Simulation summary

Q: What does vdW-DF give for a Wᵢ⁰ center in MoNbS₈W₂ (P-6m2) (36-atom cell) (remark: doubtful: the cells may differ in a second way, such as a distortion that only some of them made, so their differences needn't come from the stated change)?
A: The mean density of states in a window of roughly ±0.4 eV centred on EF is 0.361 states/eV per atom.

Task: estimate the rev-vdW-DF2 result for a Cr_W center in NbSe₂Te₂W (P-6m2) (1 in 4).
Answer: M_tot per cell 0.238 Bohr magnetons and highest spin magnetic moment among all atomic sites 0.375 Bohr magnetons

Q: What does PBE give for the (110) surface of Ti4CN3 (P4/mmm) (10.7 Å film)?
A: The mean density of states in a window of roughly ±0.2 eV centred on EF is 0.455 states/eV per atom.

Task: estimate the MACE-MPA-0 (machine-learned potential) result for GeHfO₄ (C2/m).
Answer: θD^el 295.3 K

Task: estimate the HSE06 result for Al₂SeTe (R3m).
Answer: calculated energy band gap 1.6 eV

Task: estimate the r2SCAN result for a v_Se⁰ center in a sheet of Al₂SSe (36-atom cell, from the pure elements) (remark: doubtful: it includes the strain energy of another functional's geometry).
Answer: formation energy E_f 3.1 eV

Q: What does PET-OMat-S (machine-learned potential) give for a v_As⁰ center in AlAsBSb (R3m) (28-atom cell, from the pure elements)?
A: The formation energy E_f is 2.8 eV.

Q: What does LDA give for the (100) surface of In5PAs4 (I-4m2) (6.4 Å film)?
A: The E_vac − E_CBM is 4.6 eV.

Task: estimate the AM05 result for W2MoGeSi5 (Cm).
Answer: mean density of states in a window of roughly ±0.4 eV centred on EF 0.140 states/eV per atom

Q: What does mBJ give for Ge₂HfO₁₆Si₂Sn₃ (Pmm2)?
A: The electron band mass is 0.32 m_0.

Task: estimate the PBEsol result for the (010) surface of Sc2Sb2SeTe5 (Cm) (8.0 Å film).
Answer: E_vac − E_CBM 4.5 eV

Q: What does r²SCAN+D3(BJ) give for the (001) surface of rock-salt GaN (Fm-3m) (12.8 Å film) (remark: doubtful: it includes the strain energy of another functional's geometry)?
A: The specific surface energy is 1.5 J/m^2.

Q: What does r2SCAN give for SnGe2Si3N8 (Pm)?
A: The unit-cell parameter a is 7.802 angstrom, the cell parameter along the b axis is 3.043 angstrom and the lattice constant c is 7.935 angstrom.

Q: What does PBEsol give for Ba₂LaNbO₆ (C2/m)?
A: The calculated energy band gap is 3.1 eV.

Task: estimate the r2SCAN result for a neutral Mg vacancy in C15 MgZn2 (Fd-3m) (24-atom cell).
Answer: mean density of states in a window of roughly ±0.4 eV centred on EF 0.256 states/eV per atom

Task: estimate the rev-vdW-DF2 result for a freestanding sheet of HfSeTe (P3m1) (1 layer) (remark: doubtful).
Answer: work function Φ 5.0 eV

Q: What does PBEsol give for PdSbSc (Imm2) (under +0.75% of biaxial strain in the (110) plane (on the ordered crystal's own axes))?
A: The unit-cell parameter a is 4.424 angstrom, the cell parameter along the b axis is 4.482 angstrom and the lattice constant c is 6.339 angstrom.

Task: estimate the PBE result for a Zn_Li center in AlILiP (R3m) (25% Zn).
Answer: mean density of states in a window of roughly ±0.4 eV centred on EF 0.241 states/eV per atom

Task: estimate the revPBE result for AlGaIn₂Sb₄ (11-20) (R3m) (4.6 Å film) (remark: doubtful: it includes the strain energy of another functional's geometry).
Answer: specific surface energy 0.3 J/m^2

Q: What does LDA give for InN₄Sc₂Y (100) (I-4m2) (11.5 Å film)?
A: The ionisation energy is 3.8 eV.

Task: estimate the PBE result for Si₂Sn (100) (C2/m) (12.3 Å film, hydrogen-capped).
Answer: film thickness t between the outermost non-hydrogen atom centers 10.13 angstrom and d_min (non-H atoms only) 2.352 angstrom

Q: What does PET-MAD-S 1.6 (machine-learned potential) give for AgIn (P-6m2)?
A: The volume is 21 Å³/atom.

Task: estimate the PBEsol result for CuNi₃ (Pm-3m).
Answer: ν_VRH 0.311, polycrystalline longitudinal sound velocity 5.997 km/s, vt (polycrystal) 3.144 km/s and θD^el 476.8 K

Q: What does HSE06 give for half-Heusler PtSbY?
A: The calculated widest gap in the density of states around EF is 0.692 eV and the calculated E_gap (HOMO-LUMO) is 0.692 eV.
As measured, it has a band gap of 0.16 eV (high-temperature resistivity).

Q: What does HSE06@PBE give for a freestanding sheet of Bi₂Te₃ (R-3m) (3 layers)?
A: The ionisation energy is 5.0 eV.
When Bi2Te3 (R-3m) is measured, the ionisation energy is 5.3 eV (photoemission threshold).

Task: estimate the PET-MAD-S 1.6 (machine-learned potential) result for Nb₃Ru₄Ta (010) (Cmmm) (17.8 Å film).
Answer: specific surface energy 3.0 J/m^2

Task: estimate the PBEsol result for vanadium at the Sb position in O₅SbTa (Amm2) (1 in 4) (remark: doubtful: it includes the strain energy of another functional's geometry).
Answer: substitution energy -4.6 eV

Q: What does PBEsol give for a Pb_Ti center (site 2 of 2) in NbO₈Ti₂V (P1) (1 in 6)?
A: The calculated widest gap in the density of states around EF is 1.146 eV and the calculated E_gap (HOMO-LUMO) is 0.000 eV.

Q: What does PET-OMAD-S+D3(BJ) (machine-learned potential) give for As₃Ga₅P₂ (100) (Imm2) (7.9 Å film)?
A: The specific surface energy is 1.0 J/m^2.

Q: What does r2SCAN give for a (111) surface slab of Ir₃Sc (about 9 Å thick, with Ti for the outermost Sc)?
A: The work function Φ is 4.9 eV.

Task: estimate the PBE result for orthorhombic BaF₂ (001) (8.0 Å film).
Answer: average nearest-neighbor distance 2.575 angstrom, film thickness measured between the outermost atomic centers 6.456 angstrom and minimum nearest-neighbour distance 2.544 angstrom

Task: estimate the PET-OMat-S (machine-learned potential) result for the (11-20) surface of LaCuGe (P63/mmc) (4.3 Å film).
Answer: specific surface energy 1.1 J/m^2